Cu24AsSe11 (P1, triclinic) by r2SCAN meta-GGA -> volume 16.7 Å³ per atom
MgB2C2 (Cmce, orthorhombic) by DFT (PBEsol) -> volume 9.5 Å³ per atom
WRu2Ir (Ama2) by r2SCAN meta-GGA -> volume 14.2 Å³ per atom
Lu2O2Te (Pmmn) by DFT (PBEsol) -> volume 18.8 Å³ per atom
ThC (P63/mmc) by DFT (PBEsol) -> volume 18.4 Å³ per atom [lab value: ThC (Fm-3m): volume 24.46 Å³/atom (diffraction)]
TlBa6TiRu4O18 (P-3m1) by r2SCAN+rVV10 -> volume 14.8 Å³ per atom
Hf2Ni8ZnP (Pmmm) by DFT (PBEsol) -> volume 12.4 Å³ per atom
Ni7Si (P4/mmm, tetragonal) by r2SCAN meta-GGA -> volume 10.5 Å³ per atom